{"compound": "rhombohedral ordered Ga0.25Al0.75N", "space_group": "R-3m, rhombohedral", "method": "DFT-HSE06", "theoretical E_g^dir [eV]": 5.354, "experiment": "Ga0.25Al0.75N (alloy, wurtzite, P63mc): band gap = 5.25 eV (film, 300 K, deep-UV photoluminescence)"}
{"compound": "Mg3Pd6Ag2Au", "space_group": "C2/m", "system": "+1.6% biaxial strain in the (001) plane, other dimensions held", "method": "optB88-vdW", "near-Fermi-level density of states (DOS, window half-width ≈ 0.4 eV) [states/eV per atom]": 0.380}
{"compound": "tetragonal Au8Sn", "space_group": "I4/mmm, tetragonal", "method": "PET-OMat-S (machine-learned potential)", "remark": "without LO-TO splitting", "highest Γ-point phonon frequency [cm^-1]": 118}
{"compound": "tetragonal ordered Ta0.5Nb1.5Se", "space_group": "P4mm, tetragonal", "system": "+1.5% biaxial strain in the (001) plane", "method": "rVV10", "V/N [Å^3/atom]": 20}